Computed values

C1 Hf5 N5 Ta1 [P3m1], phosphorus substituting for carbon (P_{C}), 1 out of 4; r2SCAN; lattice constant a 3.227 Å; mean distance from the doped site to its 6 nearest neighbours 2.408 Å; change in volume per atom 1.859 %
orthorhombic lead(II) oxide, isolated sheet, 3-layer; HSEsol; calculated smallest direct gap 3.280 eV [observed: bulk PbO (P4/nmm): smallest direct gap 2.84 eV (300 K, optical absorption)]
Mo1 Se1 Te1 [P63mc], phosphorus substituting for tellurium (P_{Te}), 1 out of 8; rev-vdW-DF2 (remark: doubtful: the moment doesn't fit the electron count, so bands are partly filled on this k-mesh); net spin moment of the cell 0.665 μB; largest spin moment on one atom 0.095 μB
Ge1 Si3 Ta1 W1 [Amm2], zinc substituting for silicon (Zn_{Si}) (next to 5 Si, 2 Ta and 3 W), 1 out of 18; rev-vdW-DF2; density of states within about 0.4 eV of the Fermi level 0.283 states/eV per atom